Calculated properties

Formula; Symmetry; System; experimental value; Method; Remark; Result
MnGeN2; R-3m; -; -; vdW-DF-C09; not the ground state; net spin moment 0.00 μB per atom
Tl2Cu2TiSe4; C2/m; -; -; DFT-r2SCAN; -; ΔEf -0.68 eV/atom
Mg2CdY3Cu3; Amm2; -1.5% (001) biaxial strain; -; DFT-r2SCAN; -; mean atomic volume 20.7 Å^3/atom
AuAgGa2; Cmcm; on the lattice of AuZnGa2; -; DFT-r2SCAN; -; density of states within about 0.2 eV of the Fermi energy 0.293 states/eV per atom
Pb4ZnS5; I4; -; -; DFT-r2SCAN; doubtful; hole eff. mass (directional harmonic avg.) 0.498 m0
Pt2NiPdO8; P-1; -; -; rVV10; without LO-TO splitting; highest Γ-point phonon frequency 574 cm^-1
HfNbMnFe; F-43m; -; -; DFT-r2SCAN; without LO-TO splitting; highest Γ-point phonon frequency 267 cm^-1
Pb2SnMg2Se5; I4mm; -; -; DFT-PBEsol; -; mean atomic volume 25.3 Å^3/atom
graphite (C); P63/mmc; [1-100] axis strained uniaxially by +1.5%; -; r2SCAN+rVV10; -; "energy difference ΔE with respect to the unstrained lattice 6.311 meV/atom; σ (uniaxial, tension positive) 15.65 GPa"
BaAuP; P-6m2; +1% uniaxial strain along [0001]; -; SevenNet-0 (machine-learned potential); -; mean atomic volume 26.7 Å^3/atom
beta-TeO2; Pbca; -; volume 15.36 Å³/atom (diffraction); PET-OMat-S+D3(BJ) (machine-learned potential); -; mean atomic volume 15.2 Å^3/atom
rhombohedral LaAlO3; R-3c; shear strain of +4.5% between the [0001] and [11-20] directions; unstrained LaAlO3 (R-3c): band gap 5.6 eV (single crystal, optical measurement); vdW-DF2; -; calculated bandgap energy 3.58 eV